Computed values

Task: estimate the DFT (PBEsol) result for TbScO3 (terbium scandate) (space group Pnma) (remark: 4f levels left out).
Answer: theoretical band gap 4.5 eV
As measured, TbScO3 (Pnma) has a band gap of 5.61 eV (film, ellipsometry).

Task: estimate the hybrid DFT (HSE06) result for TiCl4 (titanium tetrachloride) (space group P2_1/c) (remark: it relaxed far from the starting structure).
Answer: theoretical band gap 5.0 eV